Simulation summary

With isotropic Eliashberg theory in r2SCAN, we obtain for B4Mo in R-3m (spin-orbit: if heavy) a superconducting transition temperature from isotropic Eliashberg theory of 0.0 K.

As measured, La3S4 (I-43d) has a superconducting temperature of 8.25 K (by two different methods). Calculations on La3S4 in I-43d with isotropic Eliashberg theory in PBEsol yield a superconducting transition temperature from isotropic Eliashberg theory of 13.1 K.

With isotropic Eliashberg theory in r2SCAN, we obtain for C4NNb4Sc in P4/nmm a superconducting transition temperature from isotropic Eliashberg theory of 10.6 K.

Calculations on N6NbZr5 in C2/m with isotropic Eliashberg theory in r2SCAN yield a superconducting transition temperature from isotropic Eliashberg theory of 19.3 K.

With isotropic Eliashberg theory in r2SCAN, we obtain for Ti2InO in P63/mmc (spin-orbit: if heavy) a superconducting transition temperature from isotropic Eliashberg theory of 14.0 K.

Calculations on GeSiTe3 in R3m (spin-orbit: if heavy) with Eliashberg theory (on r2SCAN's linear response, with PBEsol's spin-orbit correction) yield a superconducting transition temperature from isotropic Eliashberg theory of 0.5 K, a superconducting transition temperature from anisotropic Eliashberg theory in r2SCAN, including any correction for spin-orbit coupling of 0.7 K, a dimensionless e-ph coupling constant of 0.48, an α²F-weighted log-average phonon energy from r2SCAN, including any correction for SOC of 8.4 meV, a Sommerfeld coefficient γ (r2SCAN, SOC-corrected where applicable) of 4.86 mJ/(mol K²) and a clean-limit London penetration depth (r2SCAN, with any spin-orbit correction) of 81 nm.

Calculations on C3Nb4O2 in R-3m with isotropic Eliashberg theory in r2SCAN yield a superconducting transition temperature from isotropic Eliashberg theory of 29.7 K.

With isotropic Eliashberg theory in r2SCAN, we obtain for Y2ScAlN in P4/mmm (spin-orbit: if heavy) a superconducting transition temperature from isotropic Eliashberg theory of 0.0 K.

Calculations on N5Zr6 in C2/m (spin-orbit: if heavy) with isotropic Eliashberg theory in r2SCAN yield a superconducting transition temperature from isotropic Eliashberg theory of 5.2 K.

With isotropic Eliashberg theory in PBEsol, we obtain for C14 Be2Mo a superconducting transition temperature from isotropic Eliashberg theory of 0.3 K.

With isotropic Eliashberg theory in PBEsol, we obtain for In8Pb2Tl in I4/mmm a superconducting transition temperature from isotropic Eliashberg theory of 3.8 K.

With isotropic Eliashberg theory in r2SCAN, we obtain for Pd3S in Cmcm (spin-orbit: if heavy) a superconducting transition temperature from isotropic Eliashberg theory of 0.0 K.

With isotropic Eliashberg theory in r2SCAN, we obtain for Tc5Si3 in P4/mmm (spin-orbit: if heavy) a superconducting transition temperature from isotropic Eliashberg theory of 1.8 K.

With isotropic Eliashberg theory in PBEsol, we obtain for In3S4 in Fd-3m a superconducting transition temperature from isotropic Eliashberg theory of 9.8 K.

Calculations on Nb2TaTe in P4/nmm (spin-orbit: if heavy) with Eliashberg theory (on r2SCAN's linear response, with PBEsol's spin-orbit correction) yield a superconducting transition temperature from isotropic Eliashberg theory of 6.3 K, a superconducting transition temperature from anisotropic Eliashberg theory in r2SCAN, including any correction for spin-orbit coupling of 7.6 K, a dimensionless e-ph coupling constant of 0.91, an α²F-weighted log-average phonon energy from r2SCAN, including any correction for SOC of 11.4 meV, a Sommerfeld coefficient γ (r2SCAN, SOC-corrected where applicable) of 16.15 mJ/(mol K²) and a clean-limit London penetration depth (r2SCAN, with any spin-orbit correction) of 85 nm.

Calculations on Ti4SiN3 in P63/mmc with isotropic Eliashberg theory in r2SCAN yield a superconducting transition temperature from isotropic Eliashberg theory of 6.7 K.

With Eliashberg theory (on r2SCAN's linear response, with PBEsol's spin-orbit correction), we obtain for Au2TlSb in P-6m2 (spin-orbit: if heavy) a superconducting transition temperature from isotropic Eliashberg theory of 1.4 K, a superconducting transition temperature from anisotropic Eliashberg theory in r2SCAN, including any correction for spin-orbit coupling of 1.5 K, a dimensionless e-ph coupling constant of 0.66, an α²F-weighted log-average phonon energy from r2SCAN, including any correction for SOC of 6.0 meV, a Sommerfeld coefficient γ (r2SCAN, SOC-corrected where applicable) of 6.01 mJ/(mol K²) and a clean-limit London penetration depth (r2SCAN, with any spin-orbit correction) of 42 nm.

As measured, Hg2Mg (I4/mmm) has a superconducting temperature of 4 K (tI6 (MoSi2)). Calculations on Hg2Mg in I4/mmm (spin-orbit: if heavy) with Eliashberg theory (on r2SCAN's linear response, with PBEsol's spin-orbit correction) yield a superconducting transition temperature from isotropic Eliashberg theory of 1.1 K, a superconducting transition temperature from anisotropic Eliashberg theory in r2SCAN, including any correction for spin-orbit coupling of 1.2 K, a dimensionless e-ph coupling constant of 0.66, an α²F-weighted log-average phonon energy from r2SCAN, including any correction for SOC of 5.2 meV, a Sommerfeld coefficient γ (r2SCAN, SOC-corrected where applicable) of 3.14 mJ/(mol K²) and a clean-limit London penetration depth (r2SCAN, with any spin-orbit correction) of 39 nm.

With isotropic Eliashberg theory in r2SCAN, we obtain for H8Na6Rh in Fm-3m a superconducting transition temperature from isotropic Eliashberg theory of 0.0 K.

Experiment gives YRh4B4 (P42/nmc) a superconducting temperature of 11.3 K (CeCo4B4 type). With isotropic Eliashberg theory in r2SCAN, we obtain for YRh4B4 in P42/nmc (spin-orbit: if heavy) a superconducting transition temperature from isotropic Eliashberg theory of 13.1 K.

With isotropic Eliashberg theory in r2SCAN, we obtain for ScMo2C2H in P-3m1 (spin-orbit: if heavy) a superconducting transition temperature from isotropic Eliashberg theory of 11.4 K.

With isotropic Eliashberg theory in r2SCAN, we obtain for As2Ba2HfLa2O8Ru2Sc2 in I4/mmm a superconducting transition temperature from isotropic Eliashberg theory of 3.2 K.

Calculations on PaRu2Y2 in Fdd2 with isotropic Eliashberg theory in r2SCAN yield a superconducting transition temperature from isotropic Eliashberg theory of 7.0 K.

Calculations on CSc in C2/c with isotropic Eliashberg theory in PBEsol yield a superconducting transition temperature from isotropic Eliashberg theory of 4.0 K.